At the HSE06 hybrid DFT level, As1 B2 N1 in P4̄m2, tetragonal (uniaxial strain ∥ [001]: -1.6%) shows an a of 2.982 Å, a length of lattice vector c of 4.199 Å, a theoretical density of 4.917 g/cm^3, an average distance from each atom to its closest neighbor of 1.768 Å, a shortest N–X distance (X in the first shell) of 1.702 Å and a maximum first-shell bond length around nitrogen of 1.702 Å.
At the r2SCAN meta-GGA level, La2 Rh2 Sb1 in Immm, orthorhombic shows an a of 4.605 Å, a b lattice parameter of 5.920 Å, a length of lattice vector c of 8.547 Å, a theoretical density of 8.630 g/cm^3 and an average distance from each atom to its closest neighbor of 2.849 Å.
According to r2SCAN meta-GGA, Cd2HgZn3S6 in P3m1 has an a of 3.968 Å, a length of lattice vector c of 19.75 Å, a theoretical density of 5.018 g/cm^3 and an average distance from each atom to its closest neighbor of 2.397 Å.
At the r2SCAN meta-GGA level, Al3 Ga1 N4 in P4̄m2, tetragonal (biaxial ε∥ = -2.4%, (001) plane) shows an a of 3.040 Å, a length of lattice vector c of 9.005 Å, a theoretical density of 4.124 g/cm^3, an average distance from each atom to its closest neighbor of 1.883 Å, a shortest Al–X distance (X in the first shell) of 1.873 Å and a maximum first-shell bond length around aluminum of 1.882 Å.
According to r2SCAN meta-GGA, Bi1 Ca2 I1 in R3̄m, rhombohedral has an a of 4.689 Å, a length of lattice vector c of 22.70 Å, a theoretical density of 4.796 g/cm^3 and an average distance from each atom to its closest neighbor of 3.224 Å.
At the r2SCAN meta-GGA level, O9 Sn1 Sr3 Ti2 in P3̄m1, trigonal (uniaxial strain ∥ [112̄0]: -1.2%) shows an a of 5.592 Å, a length of lattice vector c of 6.884 Å, a theoretical density of 5.577 g/cm^3, an average distance from each atom to its closest neighbor of 2.113 Å, a shortest O–X distance (X in the first shell) of 1.932 Å and a maximum first-shell bond length around oxygen of 2.034 Å.
At the r2SCAN meta-GGA level, Ga2 Li1 Pd1 in Fm3̄m, cubic shows an a of 6.108 Å, a theoretical density of 7.369 g/cm^3 and an average distance from each atom to its closest neighbor of 2.645 Å. Measurements on it find a = 6.055 Å (diffraction).
At the r2SCAN meta-GGA level, Ir1 Ru7 in Fmm2, orthorhombic shows an a of 5.417 Å, a b lattice parameter of 8.549 Å, a length of lattice vector c of 9.378 Å, a theoretical density of 13.76 g/cm^3 and an average distance from each atom to its closest neighbor of 2.646 Å.
According to r2SCAN meta-GGA, K2 Na1 O9 Ta3 in P3̄m1, trigonal has an a of 5.623 Å, a length of lattice vector c of 6.882 Å, a theoretical density of 6.944 g/cm^3 and an average distance from each atom to its closest neighbor of 2.150 Å.
According to r2SCAN+D3(BJ), Ga1 In1 S1 Se1 in R3m, rhombohedral (biaxial ε∥ = -3%, (0001) plane) has an a of 3.674 Å, a length of lattice vector c of 24.79 Å, a theoretical density of 5.080 g/cm^3, an average distance from each atom to its closest neighbor of 2.466 Å, a shortest Se–X distance (X in the first shell) of 2.574 Å and a maximum first-shell bond length around selenium of 2.574 Å.
At the DFT (PBEsol) level, C1 Si3 in Pmn2₁, orthorhombic shows an a of 3.352 Å, a b lattice parameter of 5.769 Å, a length of lattice vector c of 6.045 Å, a theoretical density of 2.735 g/cm^3, an average distance from each atom to its closest neighbor of 1.920 Å and a shortest Si–X distance (X in the first shell) of 1.901 Å.
At the r2SCAN meta-GGA level, YNi in P21/m shows an a of 3.823 Å, a b lattice parameter of 4.051 Å, a length of lattice vector c of 5.535 Å, a theoretical density of 6.094 g/cm^3, an average distance from each atom to its closest neighbor of 2.678 Å and an average distance from Y to its 7 nearest neighbors of 2.905 Å.
According to r2SCAN meta-GGA, Bi2 Na2 O2 S1 Se1 in P4mm, tetragonal has an a of 4.039 Å, a length of lattice vector c of 9.394 Å, a theoretical density of 6.577 g/cm^3, an average distance from each atom to its closest neighbor of 2.535 Å, a shortest Na–X distance (X in the first shell) of 2.695 Å and a maximum first-shell bond length around sodium of 2.856 Å.
At the r2SCAN meta-GGA level, Cd1 Hg3 Te4 in Amm2, orthorhombic shows an a of 4.651 Å, a b lattice parameter of 9.294 Å, a length of lattice vector c of 13.12 Å, a theoretical density of 7.169 g/cm^3 and an average distance from each atom to its closest neighbor of 2.843 Å.
At the r2SCAN meta-GGA level, O6 Pt1 Sr1 Te1 in P312, trigonal (biaxial ε∥ = -4.5%, (0001) plane) shows an a of 4.996 Å, a length of lattice vector c of 5.674 Å, a theoretical density of 6.854 g/cm^3, an average distance from each atom to its closest neighbor of 1.992 Å, a shortest O–X distance (X in the first shell) of 1.922 Å and a maximum first-shell bond length around oxygen of 1.986 Å.
At the r2SCAN meta-GGA level, Al2 O5 Zr1 in Cmcm, orthorhombic (biaxial ε∥ = -1%, (001) plane) shows an a of 3.596 Å, a b lattice parameter of 9.440 Å, a length of lattice vector c of 10.42 Å, a theoretical density of 4.228 g/cm^3, an average distance from each atom to its closest neighbor of 1.872 Å and a shortest O–X distance (X in the first shell) of 1.807 Å.
At the r2SCAN meta-GGA level, O1 Ti3 in R3̄c, rhombohedral shows an a of 5.132 Å, a length of lattice vector c of 14.29 Å, a theoretical density of 4.877 g/cm^3 and an average distance from each atom to its closest neighbor of 2.065 Å.
At the r2SCAN meta-GGA level, O7 Si2 Ta1 Zr1 in C2, monoclinic (remark: doubtful: the cells may be in different spin or electronic states, so their differences needn't come from the stated change) shows an a of 6.671 Å, a b lattice parameter of 7.885 Å, a length of lattice vector c of 5.017 Å, an interaxial angle β in the conventional cell of 98.51 ° and a mean bond length between the Ta site and its 6 nearest neighbours of 2.132 Å.
According to r2SCAN meta-GGA, As3 Ga2 In2 Sb1 in R3m, rhombohedral has an a of 4.250 Å, a length of lattice vector c of 41.70 Å, a theoretical density of 5.465 g/cm^3 and an average distance from each atom to its closest neighbor of 2.564 Å.
According to HSE06+D3, Cl1 Ir1 O1 in P3m1, trigonal has an a of 3.313 Å, a length of lattice vector c of 4.649 Å, a theoretical density of 9.155 g/cm^3, an average distance from each atom to its closest neighbor of 2.180 Å and an average distance from O to its 3 nearest neighbors of 2.116 Å.
At the r2SCAN meta-GGA level, InSn in P4/mmm shows an a of 3.156 Å, a length of lattice vector c of 5.416 Å, a theoretical density of 7.186 g/cm^3 and an average distance from each atom to its closest neighbor of 3.156 Å.
According to r2SCAN meta-GGA, Ga3 In1 P1 Sb3 in P3m1, trigonal (uniaxial strain ∥ [0001]: +1%) has an a of 4.272 Å, a length of lattice vector c of 14.34 Å, a theoretical density of 5.278 g/cm^3, an average distance from each atom to its closest neighbor of 2.583 Å, a shortest Ga–X distance (X in the first shell) of 2.394 Å and a maximum first-shell bond length around gallium of 2.691 Å.
According to r2SCAN meta-GGA, As1 Ga1 In4 Sb4 in R3m, rhombohedral (at p = 4.5 GPa) has an a of 4.395 Å, a length of lattice vector c of 53.99 Å, a theoretical density of 6.017 g/cm^3, an average distance from each atom to its closest neighbor of 2.657 Å, a shortest As–X distance (X in the first shell) of 2.586 Å and a maximum first-shell bond length around arsenic of 2.646 Å.
According to DFT (PBEsol), Fe3CoMn2 in P4/mmm (remark: doubtful) has an a of 2.438 Å, a length of lattice vector c of 10.44 Å, a theoretical density of 9.001 g/cm^3, an average distance from each atom to its closest neighbor of 2.437 Å, a shortest Fe–X distance (X in the first shell) of 2.435 Å and a maximum first-shell bond length around iron of 2.462 Å.
At the r2SCAN meta-GGA level, Al1 Ga1 In6 P8 in R3m, rhombohedral shows an a of 4.097 Å, a length of lattice vector c of 80.49 Å, a theoretical density of 4.399 g/cm^3 and an average distance from each atom to its closest neighbor of 2.480 Å.
At the r2SCAN meta-GGA level, Ga2Al4AsSb5 in P3m1 shows an a of 4.302 Å, a length of lattice vector c of 21.05 Å, a theoretical density of 4.581 g/cm^3 and an average distance from each atom to its closest neighbor of 2.612 Å.
According to r2SCAN meta-GGA, potassium hydrogen sulfide in P2₁/m, monoclinic (remark: doubtful) has an a of 4.353 Å. In experiments on it, a = 4.306, b = 4.91, c = 6.538 Å (4 K, neutron powder diffraction, on the paper's own axes).
At the r2SCAN+rVV10 level, Pt1 S3 Se3 Sn2 in Cm, monoclinic (biaxial ε∥ = -1%, (001) plane) shows an a of 18.92 Å, a b lattice parameter of 3.666 Å, a length of lattice vector c of 5.973 Å, a theoretical density of 6.137 g/cm^3, an average distance from each atom to its closest neighbor of 2.509 Å and a shortest Sn–X distance (X in the first shell) of 2.552 Å.
At the r2SCAN meta-GGA level, Mg2 S2 Se1 Zn1 in Cmc2₁, orthorhombic shows an a of 11.99 Å, a b lattice parameter of 6.970 Å, a length of lattice vector c of 6.533 Å, a theoretical density of 3.128 g/cm^3, an average distance from each atom to its closest neighbor of 2.400 Å and an average distance from Se to its 4 nearest neighbors of 2.512 Å.
According to r2SCAN meta-GGA, Al1 B1 N1 P1 in Pmm2, orthorhombic has an a of 2.767 Å, a b lattice parameter of 3.361 Å, a length of lattice vector c of 4.797 Å, a theoretical density of 3.081 g/cm^3, an average distance from each atom to its closest neighbor of 1.792 Å and a shortest Al–X distance (X in the first shell) of 1.910 Å.
According to r2SCAN meta-GGA, Au3 Pd1 Zr2 in P4mm, tetragonal has an a of 3.553 Å, a length of lattice vector c of 8.707 Å, a theoretical density of 13.29 g/cm^3 and an average distance from each atom to its closest neighbor of 2.864 Å.
At the r2SCAN meta-GGA level, ZnInAlTe4 in I-4 shows an a of 6.197 Å, a length of lattice vector c of 11.99 Å, a theoretical density of 5.176 g/cm^3 and an average distance from each atom to its closest neighbor of 2.667 Å.